DFT results

Within DFT-PBE, intermetallic La<sub>2</sub>PtZn (P4/mmm) is found to have a volume of 25.7 Å³ per atom. the tantalum niobium molybdenum carbide Ta<sub>2</sub>NbMo<sub>2</sub>C<sub>5</sub> (I4/mmm) (-1% biaxial strain in the (001) plane) was studied in DFT-PBE, where its lattice constant a equals 3.102 Å, its lattice constant c equals 22.35 Å, its density equals 10.92 g/cm³, its mean distance to the nearest neighbour equals 2.192 Å, its shortest distance from Mo to its first shell of neighbours equals 2.193 Å and its longest distance from Mo to its first shell of neighbours equals 2.251 Å. Within SCAN, intermetallic PtIn<sub>2</sub> (Fm-3m) is found to have a formation energy of -0.66 eV per atom. Within DFT-PBEsol, β-quartz silica (-1.5% uniaxial strain along [1-100]) is found to have a lattice constant a of 5.032 Å, a lattice constant c of 5.610 Å, a density of 2.413 g/cm³, a mean distance to the nearest neighbour of 1.615 Å, a shortest distance from O to its first shell of neighbours of 1.614 Å and a longest distance from O to its first shell of neighbours of 1.617 Å. Experiment gives unstrained SiO2 (high quartz, P6222) a = 4.999, c = 5.457 Å. Experiment gives unstrained SiO2 (α-quartz (high-temperature form), P6222) a density of 2.52 g/cm³. CsYNi4As4 (C2/m) was studied in DFT-PBEsol, where its formation energy equals -0.53 eV per atom. Within SevenNet-0 (machine-learned potential), ordered InAl<sub>0.5</sub>Ga<sub>0.5</sub>Se<sub>3</sub> (P-6m2) is found to have a shear modulus (Hill average) of 6.04 GPa, a Young's modulus (Hill average) of 17.48 GPa, an elastic constant C11 of 63.15 GPa, an elastic constant C12 of 62.54 GPa, an elastic constant C13 of 39.87 GPa and an elastic constant C33 of 77.44 GPa. Zn<sub>3</sub>SeTe<sub>2</sub> (Imm2) was studied in DFT (LDA), where its hole mass (harmonic mean over directions) equals 0.149 m_e, its shear modulus (Hill average) equals 27.79 GPa, its Young's modulus (Hill average) equals 72.19 GPa, its Poisson's ratio (Hill average) equals 0.299 and its longitudinal speed of sound in a polycrystal equals 4.095 km/s. Within DFT-PBEsol, γ-zirconium monohydride is found to have a volume of 12.7 Å³ per atom. As measured, ZrH (P42/mmc) has a volume of 13.01 Å³/atom (diffraction). the silver aluminum antimonide Ag<sub>6</sub>AlSb (Pmm2) was studied in PET-OMAD-S (machine-learned potential), where its shear modulus (Hill average) equals 30.40 GPa and its Young's modulus (Hill average) equals 82.54 GPa. Within DFT-PBEsol, antifluorite magnesium plumbide is found to have a volume of 26.4 Å³ per atom. As measured, it has a volume of 26.62 Å³/atom (diffraction). Within RPBE, CsCl-type rubidium chloride (-2.4% biaxial strain in the (110) plane) is found to have a calculated band gap of 4.64 eV. In experiments on unstrained RbCl (rocksalt, Fm-3m), the band gap is 8.2 eV (80 K, direct, Γ15(3/2)-Γ1 interband threshold, optical absorption). Within DFT-PBEsol, ordered Mg<sub>0.25</sub>Cd<sub>0.75</sub>S<sub>0.5</sub>Se<sub>0.5</sub> (Cm) (-1% biaxial strain in the (001) plane) is found to have a calculated smallest direct gap of 0.952 eV. Within DFT (LDA), wurtzite aluminum phosphide (P6<sub>3</sub>mc) is found to have a density of 2.387 g/cm³, a mean distance to the nearest neighbour of 2.354 Å, a lattice constant a of 3.841 Å, a lattice constant c of 6.310 Å and a mean distance from the P site to its 4 nearest neighbours of 2.357 Å. In the lab, AlP (zincblende, F-43m) shows a density of 2.401 g/cm³. ordered In<sub>0.5</sub>Ga<sub>0.5</sub>AlO<sub>3</sub> (R3) (R3 order with 88% unlike pairs) was studied in DFT-r2SCAN, where its density equals 5.706 g/cm³, its mean distance to the nearest neighbour equals 1.913 Å, its lattice constant a equals 5.019 Å and its lattice constant c equals 26.77 Å. sphalerite (zinc sulfide) (+0.5% biaxial strain in the (001) plane) was studied in DFT-PBEsol, where its energy relative to the unstrained cell equals 0.181 meV/atom and its mean in-plane stress, positive in tension equals 0.460 GPa. ordered ScGaPSb<sub>0.5</sub>As<sub>0.5</sub> (Pmm2) was studied in SevenNet-0 (machine-learned potential) (remark: doubtful: it relaxed to a cell whose proportions differ from the given one's by over 8%; without LO-TO splitting), where its highest zone-center phonon equals 339 cm⁻¹. Within PET-MAD-S 1.6 (machine-learned potential), intermetallic TaTiRe<sub>2</sub> (P2/m) is found to have a lowest optical phonon at the zone centre (negative if imaginary) of 117.1 cm⁻¹. Within DFT-PBE, intermetallic Fe<sub>2</sub>Co<sub>2</sub>MnNi (P4/mmm) is found to have a density of 8.100 g/cm³, a mean distance to the nearest neighbour of 2.459 Å, a lattice constant a of 2.879 Å, a lattice constant c of 8.488 Å and a mean distance from the Mn site to its 14 nearest neighbours of 2.664 Å. An isolated sheet of rubidium fluoride (RbF) (on the lattice of CsF) was studied in DFT-PBEsol, where its ionization energy equals 5.75 eV. Within DFT-PBEsol, ordered Cd<sub>0.75</sub>Zn<sub>0.25</sub>S<sub>0.5</sub>Se<sub>0.5</sub> (Pm) (-2.4% biaxial strain in the (001) plane) is found to have a hole mass (harmonic mean over directions) of 0.220 m_e, an energy relative to the unstrained cell of 9.759 meV/atom and a mean in-plane stress, positive in tension of -2.461 GPa. Within SevenNet-0 (machine-learned potential), the magnesium zinc selenide MgZn<sub>2</sub>Se<sub>3</sub> (Pmm2) is found to have a formation energy of -0.89 eV per atom. rhombohedral BaTiO3 (R3m) (-2% uniaxial strain along [0001]) was studied in DFT-HSE06, where its calculated smallest direct gap equals 4.254 eV. Experiment gives unstrained BaTiO3 (tetragonal, P4mm) a smallest direct gap of 3.05 eV (single crystal, 298 K, from k^2 extrapolation, optical absorption edge). Within DFT-PBE, the calcium lead bromide Ca<sub>2</sub>PbBr<sub>6</sub> (P-3m1) is found to have a formation energy of -1.71 eV per atom. Within HSE06@PBE, ordered Cs<sub>0.5</sub>K<sub>0.5</sub>SnCl<sub>3</sub> (P4/mmm) is found to have a calculated band gap of 1.04 eV.